Simulation summary

Formula & Symmetry & Case & experiment & Functional & Remark & Result \\
\hline
orthorhombic MoTi3 & Immm, No. 71 & - & - & HSE & - & incompressibility 146 GPa \\
orthorhombic Sn4CdZn3Sc4 & Imm2, No. 44 & - & - & rev-vdW-DF2 & - & density of states within about 0.4 eV of the Fermi energy 0.435 states/eV per atom \\
tetragonal Ag3IrSc4 & P4/mmm, No. 123 & - & - & r²SCAN & - & formation energy per atom -0.50 eV atom⁻¹ \\
tetragonal Tl2HgCl2 & I4/mmm, No. 139 & - & - & GW (G₀W₀@r²SCAN) & - & calculated E_g 3.82 eV \\
cubic SnTiBa2S6 & Fm-3m, No. 225 & - & - & DFT-LDA & - & formation energy per atom -1.44 eV atom⁻¹ \\
tetragonal Cu2SrO2 & I4_1/amd, No. 141 & +2% uniaxial strain along [001] & - & GGA-PBEsol & without LO-TO splitting & highest optical phonon frequency at Γ 595 cm⁻¹ \\
tetragonal Hg3MgO4 & I4/mmm, No. 139 & - & - & MACE-MPA-0 (machine-learned potential) & - & formation energy per atom -0.86 eV atom⁻¹ \\
rhombohedral GaTa2C & R-3m, No. 166 & - & - & r²SCAN & - & in-plane ρλ product 10.42 10⁻¹⁶ Ω m²; ρλ along the c-axis 12.44 10⁻¹⁶ Ω m² \\
berndtite (SnS2) & P-3m1, No. 164 & at 1.5 GPa & SnS2 (P-3m1): band gap 2.1 eV (n-type) & N12-SX & - & calculated E_g 2.22 eV \\
L21 Co2FeGe & - & +2.4% uniaxial strain along [110], other dimensions held & unstrained Co2FeGe (Fm-3m): net moment 1.44 μB/atom & MS-PBEl & - & net magnetic moment μ 1.50 Bohr magnetons per atom \\
orthorhombic Mo4Nb3Ta & Pmmm, No. 47 & +0.8% uniaxial strain along [010] & - & PET-OMat-S (machine-learned potential) & - & atomic volume 16.9 Å³/atom \\
triclinic Nb5TaAs2P4 & P1, No. 1 & - & - & GGA-PBEsol & - & incompressibility 196 GPa \\